Calculated properties

Compound, Symmetry, Case, Theory, Bulk modulus K [GPa], experiment
RbDy2Cl7, Pnma, -, r2SCAN+rVV10, 24, -
CaPrCrO4, Cmc21, -, r2SCAN+U, 158, -
ordered In0.875Al0.125P, F-43m, -, DFT (r2SCAN), 71, -
Zr4NiSb, P4/mcc, no spin, DFT (r2SCAN), 116, -
Sb4TeS2, R-3m, -, r2SCAN+D4, 35, -
CaAlGeH, P4/nmm, -, DFT (r2SCAN), 51, -
Sr2N (strontium subnitride), R-3m, -, DFT (r2SCAN), 27, bulk modulus 33 GPa (synchrotron powder XRD in a diamond-anvil cell at room temperature)
zinc-blende indium phosphide, -, -, DFT (r2SCAN), 68, bulk modulus 71 GPa (from measured elastic constants)
PbIn2O5, Cmcm, -, DFT (r2SCAN), 140, -
Zr4Rh7Si6, Im-3m, -, DFT (r2SCAN), 198, -
BaNdGaO4, P212121, -, r2SCAN+rVV10, 113, -
SrZnSe2, Pmn21, -, r2SCAN+rVV10, 46, -
TbFe6Ge6, Immm, -, DFT (r2SCAN), 129, -
V3P, P42/n, -, DFT (r2SCAN), 214, -
GaSiTe, R-3m, -, r2SCAN+rVV10, 35, -
Al7BN8, Cm, -, DFT (r2SCAN), 221, -
ZrRh2Au, P4/mmm, -, DFT-PBEsol, 220, -
Cu2MgSnS4 (copper magnesium tin sulfide), P-42m, -, DFT (r2SCAN), 72, -
KBaBO3, C2/m, -, DFT (r2SCAN), 67, -
ScNi, Pm-3m, -, DFT-PBEsol, 120, -
CsGaS2-mC16, C2/c, -, DFT (r2SCAN), 16, -
MgTiIn2, P4/mmm, -, r2SCAN+rVV10, 75, -
CaBi2Se4, R-3m, -, DFT (r2SCAN), 25, -
AlSiS, R-3m, -, r2SCAN+rVV10, 43, -
LiNd2S3, Immm, -, DFT (r2SCAN), 65, -
SrGa4O7, C2/c, -, DFT (r2SCAN), 102, -
LiTaO2, P63/mmc, -, DFT (r2SCAN), 176, -
NiGa5, I4/mcm, -, DFT (r2SCAN), 91, -
MgBeSn2As4, I-4, -, r2SCAN+rVV10, 62, -
TlCuMnS2, I-4m2, -, DFT (r2SCAN), 43, -
HoTi2Ga4, I4/mmm, -, DFT (r2SCAN), 104, -
orthorhombic perovskite strontium zirconate, Pnma, -, r2SCAN+rVV10, 164, "bulk modulus 157 GPa (powder, quoted from McKnight et al. and Knight and Bull)"